Computed values

Q: What does PET-OMat-S (machine-learned potential) give for ZrNbFe₄ (F4̄3m)?
A: The mean atomic volume is 13.9 A^3/atom.

Task: estimate the LAK result for rock-salt SnTe (Fm-3m).
Answer: mean atomic volume 34.9 A^3/atom
Experimentally, it has a volume of 31.11 Å³/atom (diffraction).

Q: What does r2SCAN meta-GGA give for SnGe₃ (I4̄2d)?
A: The mean atomic volume is 25.7 A^3/atom.

Task: estimate the r2SCAN meta-GGA result for LiMoOsAl (F4̄3m).
Answer: mean atomic volume 13.8 A^3/atom

Task: estimate the DFT (PBEsol) result for LaPS (Pnma).
Answer: mean atomic volume 22.2 A^3/atom

Q: What does DFT (PBEsol) give for ScBiSe (P4/nmm)?
A: The mean atomic volume is 24.4 A^3/atom.

Q: What does r2SCAN meta-GGA give for ScAgGe (P6̄2m)?
A: The mean atomic volume is 18.4 A^3/atom.

Task: estimate the DFT (PBEsol) result for Zr₂NbCo₄Ge₄ (Imm2).
Answer: mean atomic volume 14.2 A^3/atom

Q: What does r2SCAN meta-GGA give for BaYAgTe₃ (Cmcm)?
A: The mean atomic volume is 32.8 A^3/atom.
When BaYAgTe3 (Cmcm) is measured, the volume is 31.42 Å³/atom (diffraction).

Q: What does DFT (PBEsol) give for Si₄CGe₃ (P4̄m2)?
A: The mean atomic volume is 18.2 A^3/atom.

Q: What does rev-vdW-DF2 give for ZrSnSSe3 (Pm)?
A: The mean atomic volume is 25.3 A^3/atom.

Task: estimate the DFT (PBEsol) result for La2HfRuAs2O2 (P-4m2).
Answer: mean atomic volume 18.7 A^3/atom

Q: What does DFT (PBEsol) give for HfCo2BGe (I4mm) (remark: doubtful: it relaxed to a cell whose proportions differ from the given one's by over 8%)?
A: The mean atomic volume is 11.9 A^3/atom.

Task: estimate the DFT (PBEsol) result for VCr5W2 (C2) (remark: doubtful: it relaxed to a cell whose proportions differ from the given one's by over 8%).
Answer: mean atomic volume 12.6 A^3/atom

Task: estimate the PET-OMat-S (machine-learned potential) result for Cd₂SnSiAs₄ (I4̄).
Answer: mean atomic volume 27.2 A^3/atom

Q: What does r2SCAN meta-GGA give for Ta2RuCoNi4 (Cmmm)?
A: The mean atomic volume is 12.4 A^3/atom.